Simulation summary

| formula | space group | system | method | remark | result | expt. |
|---|---|---|---|---|---|---|
| KBiF4 | P4/mmm, tetragonal | - | SCAN | - | average volume per atom 16 Å³/atom | - |
| TiV2Si2 | P4/mbm, tetragonal | - | GGA-PBEsol | - | average volume per atom 13 Å³/atom | - |
| In2GaAlSb4 | Cm | - | B1WC | - | calculated band-gap energy 0.6 eV | - |
| HfTi2Ru3Al6 | Imm2, orthorhombic | - | PET-OMat-S (machine-learned potential) | - | ΔHf -0.5 eV atom⁻¹ | - |
| beryllium oxide (BeO) | P4_2/mnm, tetragonal | (110)-plane biaxial strain: +1.5% | optPBE-vdW | - | average volume per atom 8 Å³/atom | unstrained BeO (P42/mnm): volume = 6.97 Å³/atom (diffraction) |
| KLiCu2Br4 | I222, orthorhombic | -0.5% axial strain in the [010] direction | r²SCAN | - | average volume per atom 28 Å³/atom | - |
| Sn3PbGe2Si2 | C2, monoclinic | - | GGA-PBEsol | - | electronic density of states near the Fermi level (within about 0.4 eV) 0.109 states/eV per atom; mixing energy relative to Sn2GeSi and Pb2GeSi in the I212121 structure 1.243 meV atom⁻¹ | - |
| PbCd2SSe2 | P3m1, trigonal | - | LDA | - | elastic constant C44 39.72 GPa; ν_VRH 0.304; polycrystalline longitudinal sound velocity 3.924 km s⁻¹; aggregate shear-wave velocity VS 2.082 km s⁻¹; Debye temperature ΘD from the average sound velocity 244.7 K | - |
| TaRhCoZn | I-4m2 | - | GGA-PBEsol | - | Debye temperature ΘD from the average sound velocity 368.9 K | - |
| Bi2TeS3 | P1, triclinic | - | GGA-PBEsol | doubtful | static relative permittivity 41 | - |
| PMCA CZTS | - | (001)-plane biaxial strain: -2.4% | rVV10 | - | average volume per atom 20 Å³/atom | unstrained Cu2ZnSnS4 (I-4): volume = 20.02 Å³/atom (293 K, diffraction) |
| Ti2AgAl3 | Cmmm, orthorhombic | (010)-plane biaxial strain: +0.75% | HSE | - | calculated band-gap energy 0.0 eV | - |
| L12 ZrPt3 | Pm-3m, cubic | - | r²SCAN | - | average volume per atom 16 Å³/atom | volume = 15.88 Å³/atom (diffraction) |
| Ti2VGe2Si4 | C222, orthorhombic | - | optPBE-vdW | - | electronic density of states near the Fermi level (within about 0.2 eV) 0.378 states/eV per atom | - |
| Sr4SeTe3 | Cmmm, orthorhombic | - | SevenNet-l3i5 (machine-learned potential) | - | average volume per atom 36 Å³/atom | - |
| NaAgCl2 | P-4m2, tetragonal | - | MGGAC | - | conduction-band effective mass 0.44 m_0 | - |